According to PBE+D3, trigonal Sn3S5Se (P3m1) (-1% [11-20] uniaxial strain) has a cell volume per atom of 23.8 Å3/atom.
In experiments on unstrained BN (phase not stated), the static permittivity is 7.1. At the r2SCAN+D4 level, wurtzite boron nitride (+3% [11-20] uniaxial strain) shows a static relative permittivity of 7.0.
According to MACE-MPA-0 (machine-learned potential), orthorhombic Hf3Nb5N8 (Fmm2) (biaxial ε∥ = +1.5%, (001) plane) has a cell volume per atom of 11.3 Å3/atom.
According to SevenNet-l3i5 (machine-learned potential), tetragonal RuCo2PdSi8 (P4/mmm) (remark: doubtful: it relaxed to a cell whose proportions differ from the given one's by over 8%) has a Hill shear modulus of 32.53 GPa, a Young's modulus E in the Hill approximation of 91.38 GPa, an elastic constant C11 of 205.8 GPa, an elastic constant C12 of 115.3 GPa, an elastic constant C13 of 148.9 GPa and an elastic constant C33 of 211.2 GPa.
According to r2SCAN0, macedonite (lead titanate) (biaxial ε∥ = +2%, (110) plane) (remark: doubtful: the step to a band edge, which was taken from another method's bands, may not hold here) has a theoretical minimum direct band gap of 4.826 eV.
According to r2SCAN, orthorhombic CaZn3O4 (Amm2) (biaxial ε∥ = +1%, (010) plane) has a reciprocal of the direction-averaged inverse hole effective mass of 0.822 mₑ, an elastic strain energy of 1.620 meV/atom and an average in-plane stress (tensile positive) of 1.909 GPa.
According to PBE, tetragonal SiTa (I-4m2) has a cell volume per atom of 16.9 Å3/atom.
According to HSE06, monoclinic GaTaAs2Br2 (Pm) (external pressure of 1.5 GPa) has a theoretical minimum direct band gap of 1.117 eV.
At the PBEsol level, GeSiN2O (P21) (-3% biaxial strain in the (100) plane) shows an effective mass of electrons of 0.53 mₑ.
According to PBEsol, monoclinic PtRuGeSi (Pm) (fixed PtNiGeSi cell) has an average DOS within approximately ±0.2 eV of the Fermi level of 0.560 states/eV per atom.
At the PBE level, Li2NbTaSe6 (R-3) (remark: doubtful: it includes the strain energy of another functional's geometry) shows an E_form of -0.75 eV/atom.
In the lab, unstrained MoP (P-6m2) shows a volume of 14.35 Å³/atom (diffraction). According to PBE, MoP (P-6m2) (-0.75% biaxial strain in the (0001) plane) has a cell volume per atom of 14.4 Å3/atom.